Task: estimate the revTPSS result for Ba2HgS5 [Pnma].
Answer: calculated bandgap energy 1.89 eV

Experimentally, Cu4O3 (I41/amd) has a band gap of 1.34 eV (film, UV-visible transmission).
Task: estimate the revPBE result for paramelaconite (Cu4O3).
Answer: calculated bandgap energy 0.06 eV

Measurements on FeP4 (P21/c) find a band gap of 0.32 eV (monoclinic, 300 K, thermal gap, twice the resistivity activation energy, resistivity vs temperature).
Task: estimate the r²SCAN-L result for alpha-iron tetraphosphide.
Answer: calculated bandgap energy 1.03 eV

Q: What does DFT (PBE) give for Cd2SiO4 [Fddd]?
A: The calculated bandgap energy is 1.51 eV.

In experiments on BeAl2O4 (Pnma), the band gap is 9.0 eV (chrysoberyl, single crystal).
Task: estimate the PBEsol with ACBN0's U's result for beryllium aluminate [Pnma] (r²SCAN-relaxed geometry).
Answer: calculated bandgap energy 9.75 eV

Q: What does DFT (PBE) give for BeAlSiO4(OH) [P21/c]?
A: The calculated bandgap energy is 5.40 eV.

Task: estimate the G0W0@HSE06 with spin-orbit coupling result for CuMnO2 [C2/m] (on the r2SCAN+U structure).
Answer: calculated bandgap energy 1.95 eV

In experiments on InP (F-43m), the band gap is 1.35 eV (cubic (-43m)).
Q: What does G0W0@r²SCAN give for indium phosphide (geometry optimized at the r²SCAN+rVV10 level)?
A: The calculated bandgap energy is 1.50 eV.